First-principles data

MoSSe (P-6m2), +1.8% shear strain between [1-100] and [11-20] by DFT (LDA) => energy difference ΔE with respect to the unstrained lattice 1.558 meV per atom, τ 1.500 GPa
KLaSi4 (Pmmm), +3% equibiaxial strain in (100) by DFT-PBE => density of states within about 0.2 eV of the Fermi energy 0.416 states/eV per atom, direction-averaged in-plane stress σ_ip (positive for tension) 1.846 GPa
Au by optB88-vdW => elastic constant C44 25.14 GPa, Poisson's ratio (Voigt–Reuss–Hill average) 0.443, polycrystalline P-wave velocity 3.026 km s⁻¹, isotropic aggregate V_S 0.969 km s⁻¹, Debye temperature from elastic constants 125.5 K [measured: C44 42 GPa (cubic, single crystal, 296.5 K), Poisson's ratio 0.42 (fcc, as drawn), longitudinal speed of sound 3.24 km/s (polycrystal, 295 K), transverse speed of sound 1200 m/s, or 1.2 km/s (293 K, hard-drawn), Debye temperature 175 K (resistivity, electrical conductivity)]
Ta2Nb4CN2 (C2), -1% uniaxial strain parallel to [001] by DFT-PBEsol => density of states within about 0.2 eV of the Fermi energy 0.321 states/eV per atom, energy difference ΔE with respect to the unstrained lattice 1.613 meV per atom, σ (uniaxial, tension positive) -3.813 GPa
B2 CoAl (Pm-3m) by RPBE => density of states within about 0.2 eV of the Fermi energy 0.445 states/eV per atom
WMo2ReS8 (P3m1) by DFT-PBE => magnetic moment 0.02 μ_B/atom
rutile GeO2 (P42/mnm), 12 GPa by GW (G0W0 from PBE) => calculated direct band gap 4.810 eV [measured: GeO2 (rutile, P42/mnm) at ambient pressure: band gap 4.68 eV (10 K, optical absorption)]
NiZn (P-6m2) by DFT (LDA) => density ρ 9.155 g/cm3, mean distance to the closest neighbouring atom 2.468 angstrom, a-axis length 2.565 angstrom, c 3.950 angstrom, Zn-site bond length averaged over the 12 nearest neighbours 2.517 angstrom
Li2RhGa (F-43m), +3% equibiaxial strain in (001) by DFT-PBE => density of states within about 0.2 eV of the Fermi energy 0.334 states/eV per atom, average v_F 7.520 10⁵ m/s
spinel Sn3N4 (Fd-3m) by DFT-PBEsol => energy relative to the P63/m phase -148.7 meV per atom
ZrO2 (P42/nmc) by DFT-PBE => elastic constant C33 253.0 GPa, elastic constant C44 9.24 GPa, Poisson's ratio (Voigt–Reuss–Hill average) 0.368, polycrystalline P-wave velocity 6.212 km s⁻¹, isotropic aggregate V_S 2.842 km s⁻¹, Debye temperature from elastic constants 423.1 K [measured: Poisson's ratio 0.31 (298 K, partially stabilised with 3 mol% Y2O3); ZrO2 (phase not stated): longitudinal speed of sound 7020 m/s (ceramic, sample density 5.70 g/cm3), transverse speed of sound 3660 m/s (ceramic, sample density 5.70 g/cm3)]
CsKHfF6 (P3m1), (0001) in-plane biaxial strain of +2.4%, no out-of-plane cell relaxation by HSE06@PBE => calculated band-gap energy 9.30 eV